Computed values

r²SCAN+rVV10 predicts that Pb$_2$B$_2$O$_5$ (P1) (remark: without LO-TO splitting) has a maximum zone-center phonon frequency (no LO-TO splitting) of 1346 cm^-1. r²SCAN gives CaNb2O4 (Pbcm) (remark: without LO-TO splitting) a maximum zone-center phonon frequency (no LO-TO splitting) of 708 cm^-1. r²SCANh predicts that dolomite-type SrSn(BO$_3$)$_2$ (R$\bar{3}$) (remark: without LO-TO splitting) has a maximum zone-center phonon frequency (no LO-TO splitting) of 1258 cm^-1. HSEsol predicts that SmBi$_2$TiNbO$_9$ (P2$_1$) (remark: without LO-TO splitting) has a maximum zone-center phonon frequency (no LO-TO splitting) of 865 cm^-1. r²SCAN gives LaTiO$_2$N (I2$_1$2$_1$2$_1$) (remark: without LO-TO splitting) a maximum zone-center phonon frequency (no LO-TO splitting) of 859 cm^-1. r²SCAN gives MnInAlS4 (Pnma) (remark: without LO-TO splitting) a maximum zone-center phonon frequency (no LO-TO splitting) of 488 cm^-1. r²SCAN0 predicts that Ba3Sc4O9 (R-3m) (remark: without LO-TO splitting) has a maximum zone-center phonon frequency (no LO-TO splitting) of 753 cm^-1. r²SCAN gives Li$_2$ZrN$_2$ (P$\bar{3}$m1) (remark: without LO-TO splitting) a maximum zone-center phonon frequency (no LO-TO splitting) of 639 cm^-1. PBEsol predicts that TiSn$_2$O$_4$ (P4$_2$/mbc) (remark: without LO-TO splitting) has a maximum zone-center phonon frequency (no LO-TO splitting) of 640 cm^-1. r²SCAN+U gives AlVO$_3$ (R$\bar{3}$) (remark: without LO-TO splitting) a maximum zone-center phonon frequency (no LO-TO splitting) of 737 cm^-1. HSE06 predicts that orthorhombic Y2TiO5 (Pnma) (remark: without LO-TO splitting) has a maximum zone-center phonon frequency (no LO-TO splitting) of 880 cm^-1. r²SCANh gives Ti$_2$SnO$_6$ (P4$_2$/mnm) (remark: without LO-TO splitting) a maximum zone-center phonon frequency (no LO-TO splitting) of 811 cm^-1. r²SCANh gives Zr$_5$Ti$_7$O$_{24}$ (Pc) (remark: without LO-TO splitting) a maximum zone-center phonon frequency (no LO-TO splitting) of 886 cm^-1. PBE0 predicts that Y$_3$GaO$_6$ (Cmc2$_1$) (remark: without LO-TO splitting) has a maximum zone-center phonon frequency (no LO-TO splitting) of 685 cm^-1. r²SCANh gives Li$_5$ReN$_4$ (Pmmn) (remark: without LO-TO splitting) a maximum zone-center phonon frequency (no LO-TO splitting) of 983 cm^-1. r²SCAN+D4 gives hexagonal GaTe (P63/mmc) (remark: without LO-TO splitting) a maximum zone-center phonon frequency (no LO-TO splitting) of 288 cm^-1. Experiment gives GaTe (P63/mmc) a highest zone-centre phonon of 287.1 cm⁻¹ (film, micro-Raman). r²SCAN0 gives CdAl$_2$O$_4$ (R$\bar{3}$) (remark: without LO-TO splitting) a maximum zone-center phonon frequency (no LO-TO splitting) of 928 cm^-1. r²SCANh gives YIn(BO$_3$)$_2$ (R$\bar{3}$) (remark: without LO-TO splitting) a maximum zone-center phonon frequency (no LO-TO splitting) of 1254 cm^-1. r²SCAN gives MgSnN$_2$ (Pna2$_1$) (remark: without LO-TO splitting) a maximum zone-center phonon frequency (no LO-TO splitting) of 671 cm^-1. HSE06 gives Ca$_4$Nb$_2$O$_9$ (P2$_1$/c) (remark: without LO-TO splitting) a maximum zone-center phonon frequency (no LO-TO splitting) of 815 cm^-1. r²SCAN+U gives clinopyroxene CaMnGe$_2$O$_6$ (remark: without LO-TO splitting) a maximum zone-center phonon frequency (no LO-TO splitting) of 836 cm^-1. r²SCANh predicts that orthorhombic LaYO$_3$ (Pnma) (remark: without LO-TO splitting) has a maximum zone-center phonon frequency (no LO-TO splitting) of 616 cm^-1. B3LYP predicts that CrVO4-type InPO$_4$ (remark: without LO-TO splitting) has a maximum zone-center phonon frequency (no LO-TO splitting) of 1153 cm^-1. r²SCANh predicts that La$_4$Bi$_2$O$_9$ (P1) (remark: without LO-TO splitting) has a maximum zone-center phonon frequency (no LO-TO splitting) of 599 cm^-1.